crystal & symmetry & case & experiment & theory & volume per atom [Å³ per atom] \\
\hline
VAu$_{4}$ & C2/m, No. 12 & - & - & PET-OMat-S (machine-learned potential) & 17.1 \\
K$_{3}$Rb$_{2}$AuO$_{2}$Te & P$\bar{4}$m2, No. 115 & - & - & SevenNet-0 (machine-learned potential) & 32.4 \\
BaMnNiP$_{2}$ & I$\bar{4}$m2, No. 119 & - & - & DFT (PBEsol) & 17.5 \\
WAu$_{4}$ & I4/m, No. 87 & -1% uniaxial strain along [100] & - & PET-MAD-S 1.6 (machine-learned potential) & 17.1 \\
W$_{4}$Cr$_{9}$ & R$\bar{3}$m, No. 166 & -2.4% biaxial strain in the (0001) plane & - & MACE-MPA-0 (machine-learned potential) & 12.8 \\
Ru$_{2}$MoNiAl$_{4}$ & P4mm, No. 99 & - & - & PET-OMat-S (machine-learned potential) & 13.6 \\
Sc$_{8}$TiP$_{6}$ & R$\bar{3}$, No. 148 & at 1.5 GPa & - & HSE06 hybrid DFT & 19.6 \\
NiO$_{2}$ & I4$_{1}$/amd, No. 141 & - & - & rev-vdW-DF2 & 10.1 \\
In$_{2}$Sb$_{5}$ & R$\bar{3}$m, No. 166 & - & - & PET-OMAD-S (machine-learned potential) & 26.2 \\
FeSi$_{2}$ & Fm$\bar{3}$m, No. 225 & +0.5% biaxial strain in the (111) plane & unstrained FeSi2 (P4/mmm): volume = 12.88 Å³/atom (diffraction) & vdW-DF-cx & 13.0 \\
TiW$_{6}$Al & R$\bar{3}$m, No. 166 & - & - & DFT (PBEsol) & 15.4 \\
Zn$_{2}$HgSSe$_{2}$ & Cmc2$_{1}$, No. 36 & - & - & Stillinger-Weber (force field) & 23.5 \\
Na$_{2}$FeBr$_{4}$ & Cmmm, No. 65 & spins parallel & - & r2SCAN meta-GGA & 28.3 \\
CuMgSe2 & Cmc21 & - & - & r2SCAN meta-GGA & 21.8 \\
SnSi$_{7}$C$_{2}$Ge$_{6}$ & R3m, No. 160 & - & - & BEEF-vdW & 19.9 \\
Co$_{5}$Ni & Cmmm, No. 65 & +1.6% uniaxial strain along [100] & - & r2SCAN meta-GGA & 10.8 \\
FeIrCuZn & F$\bar{4}$3m, No. 216 & - & - & PET-OMat-S (machine-learned potential) & 13.2 \\
Ta$_{2}$MoO$_{8}$ & Cmm2, No. 35 & - & - & SCAN & 13.8 \\
trirutile MgTa$_{2}$O$_{6}$ & - & +3% uniaxial strain along [110] & unstrained MgTa2O6 (P42/mnm): volume = 11.38 Å³/atom (diffraction) & DFT (PBEsol) & 11.6 \\
V$_{4}$Pt$_{5}$Pd & P4/mmm, No. 123 & - & - & r²SCAN+SOC & 14.2 \\
Ge$_{2}$Si$_{5}$C & P3m1, No. 156 & - & - & DFT (PBEsol) & 18.0 \\
SnPt$_{4}$S$_{7}$Se$_{3}$ & P3m1, No. 156 & at 1.5 GPa & - & rev-vdW-DF2 & 19.1 \\
HgBe2SeTe2 & C222 & - & - & HSE06 hybrid DFT & 22.2 \\
Zr$_{2}$CoRuSi$_{2}$ & C2/m, No. 12 & - & - & HSE06 hybrid DFT & 15.2 \\
BaPbSnBiO6 & F-43m & - & - & DFT (PBEsol) & 15.1 \\
TlTaF$_{6}$ & R$\bar{3}$m, No. 166 & - & - & r2SCAN meta-GGA & 17.2 \\
MgPdAu$_{6}$ & I4/mmm, No. 139 & -1.6% biaxial strain in the (001) plane & - & r2SCAN meta-GGA & 17.0 \\
SnGe$_{4}$Se$_{5}$ & C2/m, No. 12 & - & - & GAM & 26.5 \\
SnGe$_{3}$Pb$_{6}$ & R3m, No. 160 & - & - & r2SCAN meta-GGA & 35.2 \\
CoNiHf$_{3}$Si$_{4}$ & Cm, No. 8 & - & - & r2SCAN meta-GGA & 14.9 \\
Na$_{2}$SnBrI$_{3}$ & I4mm, No. 107 & - & - & PET-OMAD-S (machine-learned potential) & 41.8 \\
Ag$_{7}$Zr$_{6}$F$_{31}$ & R$\bar{3}$, No. 148 & +1% uniaxial strain along [11-20] & unstrained Ag7Zr6F31 (R-3): volume = 12.61 Å³/atom (diffraction) & PET-OMat-S (machine-learned potential) & 13.1 \\